| Crystal | Symmetry | System | Theory | Remark | Result | experiment |
|---|---|---|---|---|---|---|
| rhombohedral Sc4C2Ge | #160 | - | r²SCAN+rVV10 | - | electronic DOS in a window of about ±0.2 eV centered on the Fermi energy 0.716 states/eV per atom | - |
| cubic W3Re | #223 | -3% biaxial strain in the (001) plane | PBE | - | electronic DOS in a window of about ±0.2 eV centered on the Fermi energy 0.762 states/eV per atom | - |
| Heusler VFe2Al | - | -4.5% uniaxial strain along [001], other dimensions held | WC | doubtful | electronic DOS in a window of about ±0.2 eV centered on the Fermi energy 0.099 states/eV per atom | - |
| CsCl-type CoAl | - | +2.25% uniaxial strain along [001], other dimensions held | PW91 | - | electronic DOS in a window of about ±0.2 eV centered on the Fermi energy 0.436 states/eV per atom | - |
| Fe2P-type MnFeP | - | - | PBEsol | - | electronic DOS in a window of about ±0.2 eV centered on the Fermi energy 0.661 states/eV per atom; electron spin polarization in an energy window around EF -45.79 %; largest local spin magnetic moment μ_spin 2.780 μB | MnFeP (Pnma): ordered moment = 2.6 μB (for Mn) |
| rhombohedral AgAl | #166 | - | PBE | - | electronic DOS in a window of about ±0.2 eV centered on the Fermi energy 0.338 states/eV per atom; Fermi velocity averaged over the Fermi surface 10.24 10⁵ m/s | - |
| cubic ordered Hf0.75Ti0.25N | #221 | - | PBEsol | - | electronic DOS in a window of about ±0.2 eV centered on the Fermi energy 0.373 states/eV per atom; Voigt–Reuss–Hill shear modulus 178.6 GPa; modulus of elasticity (Hill average) 444.9 GPa; C11 638.4 GPa; C12 118.2 GPa; C44 138.2 GPa | - |
| KYGa2Sb2 | Pmm2 | at 1.5 GPa | PBE | - | electronic DOS in a window of about ±0.2 eV centered on the Fermi energy 0.349 states/eV per atom | - |
| Pt | - | - | RPBE | - | electronic DOS in a window of about ±0.2 eV centered on the Fermi energy 1.762 states/eV per atom; Fermi velocity averaged over the Fermi surface 4.360 10⁵ m/s | - |
| tetragonal Cu2Zn | #139 | - | PBE | - | electronic DOS in a window of about ±0.2 eV centered on the Fermi energy 0.302 states/eV per atom; Fermi velocity averaged over the Fermi surface 10.24 10⁵ m/s | - |
| trigonal WSeTe | #156 | - | LDA (VWN) | doubtful | electronic DOS in a window of about ±0.2 eV centered on the Fermi energy 0.292 states/eV per atom | - |
| orthorhombic Cu4PdNiSn2 | #25 | -1% biaxial strain in the (001) plane | PBEsol | - | electronic DOS in a window of about ±0.2 eV centered on the Fermi energy 0.385 states/eV per atom; E_strained − E_unstrained 1.906 meV atom⁻¹; average in-plane stress (tensile positive) -2.099 GPa | - |
| tetragonal ZrW2N3 | #139 | - | PBE | - | electronic DOS in a window of about ±0.2 eV centered on the Fermi energy 0.520 states/eV per atom | - |
| O3-NaVS2 | R-3m | - | PBEsol | not the ground state | electronic DOS in a window of about ±0.2 eV centered on the Fermi energy 1.049 states/eV per atom; Fermi velocity averaged over the Fermi surface 0.838 10⁵ m/s; electron spin polarization in an energy window around EF 99.10 %; largest local spin magnetic moment μ_spin 1.827 μB | - |
| WC-type NbN | P-6m2 | - | rSCAN | - | electronic DOS in a window of about ±0.2 eV centered on the Fermi energy 0.089 states/eV per atom | - |
| tetragonal Fe2CoNi2 | #107 | - | PBEsol | doubtful | electronic DOS in a window of about ±0.2 eV centered on the Fermi energy 0.995 states/eV per atom; electron spin polarization in an energy window around EF -59.66 % | - |
| CdMnTe2 | P-3m1 | -3% uniaxial strain along [0001] | LDA (VWN) | - | electronic DOS in a window of about ±0.2 eV centered on the Fermi energy 0.765 states/eV per atom; Fermi velocity averaged over the Fermi surface 3.423 10⁵ m/s; electron spin polarization in an energy window around EF -10.97 %; largest local spin magnetic moment μ_spin 3.773 μB | - |
| monoclinic PdNi3 | #12 | - | PW91 | - | electronic DOS in a window of about ±0.2 eV centered on the Fermi energy 1.645 states/eV per atom; electron spin polarization in an energy window around EF -78.35 %; largest local spin magnetic moment μ_spin 0.761 μB | - |
| monoclinic ordered AlW0.5Mo0.5 | #12 | +2% biaxial strain in the (001) plane, other dimensions held | PBE | - | electronic DOS in a window of about ±0.2 eV centered on the Fermi energy 0.537 states/eV per atom; Fermi velocity averaged over the Fermi surface 6.110 10⁵ m/s | - |
| Au | - | - | WC | - | electronic DOS in a window of about ±0.2 eV centered on the Fermi energy 0.284 states/eV per atom; Fermi velocity averaged over the Fermi surface 13.37 10⁵ m/s; Voigt–Reuss–Hill shear modulus 23.66 GPa; modulus of elasticity (Hill average) 67.90 GPa; C11 192.3 GPa; C12 166.0 GPa | shear modulus = 27.9 GPa (fcc), Young's modulus = 80 GPa (fcc, 298 K), C11 = 186 GPa (fcc), C12 = 162.98 GPa (single crystal, 296.5 K) |
| trigonal Y2GaSbN4 | #156 | at 3 GPa | r²SCAN+rVV10 | - | electronic DOS in a window of about ±0.2 eV centered on the Fermi energy 0.107 states/eV per atom | - |
| FeIrNi2 | Pmm2 | +1.5% uniaxial strain along [010], other dimensions held | PBE | - | electronic DOS in a window of about ±0.2 eV centered on the Fermi energy 1.188 states/eV per atom; electron spin polarization in an energy window around EF -1.79 %; largest local spin magnetic moment μ_spin 2.890 μB; E_strained − E_unstrained 2.416 meV atom⁻¹; uniaxial stress (+ tensile, − compressive) 4.502 GPa | - |
| CoCuSn2 | P-3m1 | -0.8% biaxial strain in the (11-20) plane | optB86b-vdW | - | electronic DOS in a window of about ±0.2 eV centered on the Fermi energy 0.641 states/eV per atom; Fermi velocity averaged over the Fermi surface 5.460 10⁵ m/s; E_strained − E_unstrained 1.152 meV atom⁻¹; average in-plane stress (tensile positive) -1.218 GPa | - |
| ZrN | P63/mmc | started as P63/mmc | PBE | - | electronic DOS in a window of about ±0.2 eV centered on the Fermi energy 0.264 states/eV per atom | - |
| monoclinic ordered MnS0.8Se0.2 | #8 | - | PBEsol | - | electronic DOS in a window of about ±0.2 eV centered on the Fermi energy 0.620 states/eV per atom; electron spin polarization in an energy window around EF -34.65 %; largest local spin magnetic moment μ_spin 4.192 μB | - |
| rhombohedral Si2CGe | #160 | +4.5% biaxial strain in the (0001) plane, other dimensions held | PBE | - | electronic DOS in a window of about ±0.2 eV centered on the Fermi energy 0.069 states/eV per atom; E_strained − E_unstrained 42.48 meV atom⁻¹; average in-plane stress (tensile positive) 8.825 GPa | - |
| HfZr3N4 | P4/mmm | - | optB88-vdW | - | electronic DOS in a window of about ±0.2 eV centered on the Fermi energy 0.313 states/eV per atom | - |
| InBi | P63/mmc | - | PBE | - | electronic DOS in a window of about ±0.2 eV centered on the Fermi energy 0.642 states/eV per atom; relative energy E_rel (reference: F-43m structure) 76.10 meV atom⁻¹ | - |
| trigonal VReS2Se2 | #156 | - | PBE+D3(BJ) | - | electronic DOS in a window of about ±0.2 eV centered on the Fermi energy 0.899 states/eV per atom; electron spin polarization in an energy window around EF -10.71 %; largest local spin magnetic moment μ_spin 0.270 μB | - |
| fcc Ir | Fm-3m | - | PBE | - | electronic DOS in a window of about ±0.2 eV centered on the Fermi energy 0.949 states/eV per atom; Fermi velocity averaged over the Fermi surface 7.679 10⁵ m/s; Voigt–Reuss–Hill shear modulus 219.7 GPa; modulus of elasticity (Hill average) 545.4 GPa; C11 589.5 GPa; C12 232.2 GPa | shear modulus = 209 GPa (fcc), Young's modulus = 517 GPa, C11 = 580 GPa (single crystal, 300 K), C12 = 249 GPa (fcc) |
| tetragonal Cu2S | #141 | +2.25% biaxial strain in the (001) plane, other dimensions held | LDA | - | electronic DOS in a window of about ±0.2 eV centered on the Fermi energy 0.047 states/eV per atom | - |
| hexagonal Cu2OS | #187 | at 10 GPa | AM05 | - | electronic DOS in a window of about ±0.2 eV centered on the Fermi energy 0.728 states/eV per atom; Fermi velocity averaged over the Fermi surface 2.791 10⁵ m/s | - |